Crystal  Symmetry  Theory  Remark  Result  experiment
Li2La2Sb2O  I4/mmm  HSE06  -  computed band gap including spin-orbit coupling 0.00 eV  -
triclinic Cu3GeZn  P-1, No. 2  r²SCAN  -  4p-projected electron count per Ge site in the occupied bands 3.4; occupied Ge 4p band centre relative to EF -3.97 eV  -
orthorhombic Au2In2Zn  Pmmn, No. 59  r²SCAN  -  5p-projected electron count per In site in the occupied bands 2.3; occupied In 5p band centre relative to EF -3.71 eV  -
tetragonal MgRhZn2  P4/mmm, No. 123  r²SCAN  -  formation energy from the elements -0.4 eV per atom  -
weberite-type Dy3O7Ta  C2221, No. 20  r²SCAN shifted to the HSE06 gap  4f levels left out  E_onset (direct absorption, α = 1/μm) 5.48 eV; computed energy difference ΔE (absorption onset minus band gap) 0.37 eV; E_onset (direct absorption, α = 10/μm) 6.03 eV; absorption coefficient at 589 nm from direct transitions 0.00 per μm; η_max of an ideal 0.5 μm thick solar cell (direct transitions only) 0.0 %  -
triclinic O6Sb2W  P-1, No. 2  r²SCAN  -  electron effective mass m* 0.82 m_0  -
CoRu5Al6  Immm  r²SCAN  -  3d-projected electron count per Co site in the occupied bands 8.0; occupied Co 3d band centre relative to EF -1.46 eV; 4d-projected electron count per Ru site in the occupied bands 7.6; occupied Ru 4d band centre relative to EF -2.15 eV; 3p-projected electron count per Al site in the occupied bands 2.0; occupied Al 3p band centre relative to EF -3.73 eV  -
monoclinic AsGeSb2Y4  P2/m, No. 10  r²SCAN+rVV10  -  interband contribution to ε2 at 3 eV 7.5; interband contribution to ε2 at 5 eV 10  -
LiPu4O12  C2/m  r²SCAN  -  formation energy from the elements -2.6 eV per atom  -
monoclinic Li4O7P2  C2/c, No. 15  r²SCAN shifted to the HSE06 gap  -  index of refraction at 589 nm for light polarized 47° from the c-axis 1.52; nb(589 nm) 1.53; n (λ = 589 nm, E at 33° to a) 1.53  -
orthorhombic Sc2SrTe4  Cmcm, No. 63  r²SCAN+rVV10 shifted to the HSE06 gap  -  n∞ 3.04; ion-clamped dielectric constant 9.23; 589 nm refractive index 3.76; long-wavelength refractive-index anisotropy 0.074; birefringence (λ = 589 nm) 0.155; E_onset (direct absorption, α = 1/μm) 1.42 eV  -
monoclinic KO4PaRb2  P2/m, No. 10  HSE06  -  computed energy band gap 4.3 eV  -
Sc4SbSe2  Cmcm  r²SCAN  -  volume-normalised absorption cross-section of a small spherical particle in water over 400–700 nm 22 μm²/μm³; volume-normalised absorption cross-section of a small spherical particle in water over 700–1350 nm 8.7 μm²/μm³  -
monoclinic BaF5Y  C2/c, No. 15  r²SCAN  -  mean atomic volume 21 Å³/atom  -
cubic AlCo4Y  F-43m, No. 216  r²SCAN  -  site-resolved magnetic moment (Y) -0.22 Bohr magnetons; site-resolved magnetic moment (Co) 1.77 Bohr magnetons  AlCo4Y (alloy, P6/mmm): ordered moment 1.5 μB (for Co, 2 K, powder neutron diffraction)
hexagonal Na3P  -  HSE06  -  computed minimum vertical gap between the valence and conduction bands 1.10 eV; computed band gap including spin-orbit coupling 1.09 eV  -
Ta8Co  I4/mmm  r²SCAN  -  volume-normalised absorption cross-section of a small spherical particle in water over 400–700 nm 14 μm²/μm³; volume-normalised absorption cross-section of a small spherical particle in water over 700–1350 nm 4.4 μm²/μm³  -
monoclinic Ba2Bi4In2Y  C2/m, No. 12  r²SCAN+rVV10  -  average interband ε₂ between 800 and 2500 nm 14  -
cubic AgCa6RhSr2  Fm-3m, No. 225  r²SCAN  -  bulk modulus 23 GPa  -
orthorhombic FeLa2Sn4  Amm2, No. 38  r²SCAN  -  average atomic basin volume of lanthanum from Bader analysis 24.5 Å³; average atomic basin volume of iron from Bader analysis 16.3 Å³; average atomic basin volume of tin from Bader analysis 31.1 Å³  -
trigonal Cl6CoCsSb  P312, No. 149  r²SCAN+U+rVV10  -  electron density-of-states effective mass 13 m_0; NC (300 K) 1.2e+21 per cm³; energy offset of the next same-spin conduction band 0.60 eV; absolute energy difference between the majority- and minority-spin conduction band edges 0.99 eV; mh* 14 m_0; effective hole mass for density of states calculations 13 m_0  -
cubic N8Ti7Zr  Fm-3m, No. 225  r²SCAN  -  real dielectric function ε1(633 nm) -9.2; imaginary part of the dielectric function at 633 nm 2.3  -
C4H10Cl2GaN  P21/c  r²SCAN+rVV10  -  VB1–VB2 splitting 0.00 eV  -
beta-CsSb  -  r²SCAN+rVV10  -  hole effective mass along the b axis 0.33 m_0; hole mass along an axis tilted 5° from [101] 1.5 m_0; hole mass along an axis tilted 8° from [10−1] 2.5 m_0  -